First-principles data

Rb₂BeH₄ (space group Pnma) / r²SCANh / calculated smallest direct gap 5.86 eV / calculated band gap with SOC 5.82 eV / mass density 2.64 g/cm3
NbIr (space group Pmma) / r2SCAN meta-GGA / V/N 15.9 Å³/atom; vs experimental value: NbIr (P4/mmm): volume = 15.68 Å³/atom (diffraction)
Co₂ZnSi (space group P4/mmm) / r2SCAN meta-GGA / formation enthalpy -0.27 eV per atom
HgCd4O5 (space group I4/m) / r2SCAN meta-GGA / shear modulus μ 43 GPa / elastic modulus (E) 118 GPa
Zn₂Be₂Se₃S (space group C2) / HSE06 hybrid DFT / valence band complexity factor Nv*K* from HSE06 1.1 / HSE06 hole effective mass along the lightest direction 0.33 m0 / largest eigenvalue of the HSE06 hole effective mass tensor 1.42 m0 / smallest HSE06-calculated vertical energy distance from the hole band to the next band near the VB edge 0.05 eV / assured hole Fermi surface complexity factor (HSE06) 1.1 / assured HSE06 hole DOS effective mass 0.61 m0
Cs2Ba3Mo3Re2O20 (space group Cc) / r2SCAN meta-GGA / shear modulus μ 16 GPa / elastic modulus (E) 40 GPa
Cu₅ZnSe₄ (space group P4̄) / r2SCAN meta-GGA / formation enthalpy -0.26 eV per atom
MoGa₃₁Sn₈Sb₁₆Te₈ (space group Cm) / r²SCAN+rVV10 (remark: the magnetic order is undecided) / largest atomic magnetic moment 2.07 Bohr magnetons / magnetization 0.02 T / E(lowest non-FM order) − E(FM) 0.0 meV per magnetic atom
(100) Mg₃Pd₁₃Si₂ surface (space group P4/mmm) / DFT (PBEsol) / surface energy per unit area 1.69 J/m^2
Mg₁₀ZnO₁₀(OH)F (space group R3m) / r²SCAN+rVV10 / V/N 9.2 Å³/atom
(111) W₂NiRu surface (space group I4/mmm), spin polarisation off / r2SCAN meta-GGA / WF 4.67 eV
Lu₂RuAl (space group Fm3̄m) / r2SCAN meta-GGA / shear modulus μ 42.9 GPa / elastic modulus (E) 113 GPa